{"formula": "FeKO2Rb", "sg": "No. 19", "xc": "r²SCAN", "total magnetic moment per atom [Bohr magnetons per atom]": 0.00}
{"formula": "N5Nb3V2", "sg": "No. 139", "case": "-1% equibiaxial strain in (001)", "xc": "PBEsol", "total magnetic moment per atom [Bohr magnetons per atom]": 0.16}
{"formula": "CaO6Ru2Sr", "sg": "No. 121", "case": "under uniaxial strain of +1.5% in the [110] direction", "xc": "PBEsol", "total magnetic moment per atom [Bohr magnetons per atom]": 0.10}
{"formula": "BaLiO6V2", "sg": "No. 123", "xc": "PBE+U", "total magnetic moment per atom [Bohr magnetons per atom]": 0.10}
{"formula": "B2Ni13Y3", "sg": "No. 191", "xc": "LDA (VWN)", "total magnetic moment per atom [Bohr magnetons per atom]": 0.00, "measured": "B2Ni13Y3 (phase not stated): saturation moment per atom 0.0139 μB (5 K, in 5 T, weak ferromagnetism)"}
{"formula": "MnO5Sr2V", "sg": "No. 46", "xc": "r²SCAN", "total magnetic moment per atom [Bohr magnetons per atom]": 0.67}
{"formula": "Fe3N", "sg": "P6322", "xc": "RPBE", "total magnetic moment per atom [Bohr magnetons per atom]": 1.57, "measured": "saturation moment per atom 1.51 μB (average per Fe atom)"}
{"formula": "Fe11VY", "sg": "No. 44", "xc": "PBE", "total magnetic moment per atom [Bohr magnetons per atom]": 1.56}
{"formula": "F5Fe4O3", "sg": "No. 38", "case": "-2.25% [010] uniaxial strain, lateral dimensions fixed", "xc": "PBEsol", "total magnetic moment per atom [Bohr magnetons per atom]": 0.04}
{"formula": "Ba2FeO6Ta", "sg": "No. 123", "case": "-2% equibiaxial strain in (001)", "xc": "PBE", "remark": "not the ground state", "total magnetic moment per atom [Bohr magnetons per atom]": 0.40}
{"formula": "L12 FeNi3", "sg": "No. 221", "xc": "r²SCAN", "total magnetic moment per atom [Bohr magnetons per atom]": 1.30, "measured": "saturation moment per atom 1.2 μB (Cu3Au type, ordered, approximate)"}
{"formula": "AlEuInO4", "sg": "No. 5", "xc": "PBE+U", "total magnetic moment per atom [Bohr magnetons per atom]": 1.00}
{"formula": "Ca2CoAg", "sg": "P4/mmm", "case": "+2% biaxial strain in the (001) plane", "xc": "PBEsol", "total magnetic moment per atom [Bohr magnetons per atom]": 0.17}
{"formula": "MoMnNi2", "sg": "Pmmm", "xc": "PBEsol", "remark": "not the ground state", "total magnetic moment per atom [Bohr magnetons per atom]": 0.00}
{"formula": "B4CoFe3", "sg": "No. 6", "case": "under uniaxial strain of -1% in the [001] direction", "xc": "r²SCAN", "total magnetic moment per atom [Bohr magnetons per atom]": 0.67}
{"formula": "manganochromite (Cr2MnO4)", "xc": "LDA", "total magnetic moment per atom [Bohr magnetons per atom]": 0.14, "measured": "saturation moment per atom 0.171 μB (spinel, 4 K)"}
{"formula": "BaIrMgO4", "sg": "No. 107", "xc": "PBE", "total magnetic moment per atom [Bohr magnetons per atom]": 0.14}
{"formula": "Cr2F5", "sg": "C2/c", "xc": "HSEsol", "total magnetic moment per atom [Bohr magnetons per atom]": 1.00}
{"formula": "MoS4V", "sg": "No. 187", "case": "+1% equibiaxial strain in (0001)", "xc": "rev-vdW-DF2", "total magnetic moment per atom [Bohr magnetons per atom]": 0.13}
{"formula": "FeNaO2", "sg": "No. 166", "case": "moments aligned ferromagnetically", "xc": "WC", "total magnetic moment per atom [Bohr magnetons per atom]": 0.25}
{"formula": "Se4TaV", "sg": "No. 187", "case": "(0001) biaxial strain, ε∥ = -3%, ε⊥ = 0", "xc": "PBE+D3(BJ)", "total magnetic moment per atom [Bohr magnetons per atom]": 0.16}
{"formula": "γ′-Co3W", "xc": "rSCAN", "total magnetic moment per atom [Bohr magnetons per atom]": 0.25}
{"formula": "InO10Se2V2", "sg": "No. 1", "xc": "r²SCAN", "total magnetic moment per atom [Bohr magnetons per atom]": 0.20}
{"formula": "MnO3Zr", "sg": "No. 148", "case": "under uniaxial strain of -1.6% in the [1-100] direction", "xc": "PBE", "total magnetic moment per atom [Bohr magnetons per atom]": 0.00}
{"formula": "L10 FeNi", "case": "under uniaxial strain of +1% in the [100] direction", "xc": "optB88-vdW", "total magnetic moment per atom [Bohr magnetons per atom]": 1.62, "measured": "unstrained Fe0.5Ni0.5 (alloy, Fm-3m): saturation moment per atom 1.65 μB (magnetisation)"}
{"formula": "N5VW4", "sg": "No. 87", "case": "at 1.5 GPa", "xc": "PBEsol", "remark": "doubtful", "total magnetic moment per atom [Bohr magnetons per atom]": 0.21}
{"formula": "ReSe4Ti", "sg": "No. 187", "case": "at 0.5 GPa", "xc": "LDA", "total magnetic moment per atom [Bohr magnetons per atom]": 0.00}
{"formula": "NbNiP", "sg": "No. 62", "xc": "PBE", "total magnetic moment per atom [Bohr magnetons per atom]": 0.00}
{"formula": "Ge6Nb6Ni16Si", "sg": "No. 225", "xc": "PBE", "total magnetic moment per atom [Bohr magnetons per atom]": 0.00}
{"formula": "MoReTe4", "sg": "No. 187", "xc": "r²SCAN", "total magnetic moment per atom [Bohr magnetons per atom]": 0.17}
{"formula": "GdMn2Sb2", "sg": "No. 164", "case": "at 6 GPa", "xc": "r²SCAN", "total magnetic moment per atom [Bohr magnetons per atom]": 3.05}
{"formula": "Ni", "xc": "PBE", "total magnetic moment per atom [Bohr magnetons per atom]": 0.58, "measured": "saturation moment per atom 0.604 μB (extrapolated to 0 K)"}